DFT results

Crystal  Symmetry  System  Method  Remark  Result  observed
BaRhAu₂  R3̄m, no. 166  -  HSE06 hybrid DFT  -  V/N 25.3 A^3/atom  -
Lu2PdAg  P4/mmm  -  OFR2  -  ΔEf -0.60 eV atom⁻¹  -
YAlCO  R3̄m, no. 166  -  r2SCAN meta-GGA  -  static εr 20.5  -
Y6InAgZn4  I4/mmm  -  DFT-LDA  doubtful: it includes the strain energy of another functional's geometry  ΔEf -0.39 eV atom⁻¹  -
WTa2Mo6  P-31m  -  r2SCAN meta-GGA  -  ΔEf -0.08 eV atom⁻¹  -
ZrTe (zirconium monotelluride)  P4/nmm, no. 129  -  optB88-vdW  -  V/N 26.5 A^3/atom  ZrTe (P-6m2): volume = 23.63 Å³/atom (diffraction)
TiNb₂  P6₃/mmc, no. 194  -  HSE06 hybrid DFT  -  ΔEf 0.13 eV atom⁻¹  -
SrMgAg₂Ga₂  P3̄m1, no. 164  -  r2SCAN+SOC  -  average DOS within approximately ±0.2 eV of the Fermi level 0.376 states/eV per atom  -
Zr2GeC  R3m  -  r2SCAN-L  -  ΔEf -0.84 eV atom⁻¹  -
Nb₄ZnC₂S  P6̄m2, no. 187  -  SevenNet-0 (machine-learned potential)  -  Hill-averaged shear modulus GH 49.55 GPa; Young's modulus (Voigt–Reuss–Hill average) 133.3 GPa; elastic stiffness constant C11 197.5 GPa; elastic stiffness constant C12 86.76 GPa; elastic stiffness constant C13 128.0 GPa; elastic stiffness constant C33 233.1 GPa  -
NbNiIrPt  Pmmm, no. 47  -  r2SCAN meta-GGA  -  V/N 14.3 A^3/atom  -
SrCaPt3Zn  R3m  at 15 GPa  PET-OMAD-S (machine-learned potential)  without LO-TO splitting  highest optical phonon frequency at Γ 295 1/cm  -
Fr₂NaTlF₆  Fm3̄m, no. 225  -  DFT (PBEsol)  -  softest optical mode frequency at q = 0 (negative if unstable) 53.58 1/cm; relative permittivity εr (electronic contribution, averaged over directions) 2.626; directionally averaged long-wavelength refractive index 1.621; refractive index difference ne − no 0.000  -
HfTiW  Imma, no. 74  -  PET-OMat-S (machine-learned potential)  without LO-TO splitting  highest optical phonon frequency at Γ 319 1/cm  -
RbCdCl₃ (rubidium cadmium chloride)  P6₃/mmc, no. 194  +1.5% biaxial strain in the (10-10) plane  PET-OMat-S (machine-learned potential)  without LO-TO splitting  highest optical phonon frequency at Γ 238 1/cm  -
MgMoN₂  P6₃/mmc, no. 194  +3% biaxial strain in the (10-10) plane  PET-OMAD-S (machine-learned potential)  -  softest optical mode frequency at q = 0 (negative if unstable) 106.9 1/cm  -
LaAgMgAl₄  P4/mmm, no. 123  -  PET-OMAD-S (machine-learned potential)  -  Hill-averaged shear modulus GH 37.20 GPa; Young's modulus (Voigt–Reuss–Hill average) 93.79 GPa; elastic stiffness constant C11 119.6 GPa; elastic stiffness constant C12 18.85 GPa; elastic stiffness constant C13 45.53 GPa; elastic stiffness constant C33 137.7 GPa  -
Ga₂Se₂S  Cm, no. 8  -4.5% biaxial strain in the (100) plane, other dimensions held  r2SCAN+D3(BJ)-ATM  -  E(ε) − E(0) 49.37 meV atom⁻¹; average in-plane normal stress (+ tensile, − compressive) -8.671 GPa  -
LaTeSe₂O  P4/nmm, no. 129  -  LDA (VWN)  -  average DOS within approximately ±0.2 eV of the Fermi level 0.155 states/eV per atom  -
Mg₂Sc₆N  Fm3̄m, no. 225  -  DFT-LDA  doubtful: the average over energy may be far from the value at the Fermi level itself, and can even change the other way  average DOS within approximately ±0.2 eV of the Fermi level 1.196 states/eV per atom  -
Mg₃Zn₃S₂Se₄  Cm, no. 8  -1% uniaxial strain along [010]  DFT (PBEsol)  -  softest optical mode frequency at q = 0 (negative if unstable) 49.00 1/cm  -
Be4CdTe5  I-4m2  -  r2SCAN+rVV10  doubtful: it includes the strain energy of another functional's geometry  ΔEf -0.43 eV atom⁻¹  -
CsLi₂Sb  R3̄m, no. 166  -  r2SCAN meta-GGA  -  ΔEf -0.71 eV atom⁻¹  -
Ga₃AlPAs₃  Pmm2, no. 25  -  HSE06 hybrid DFT  -  calculated VBM–CBM gap 1.90 eV  -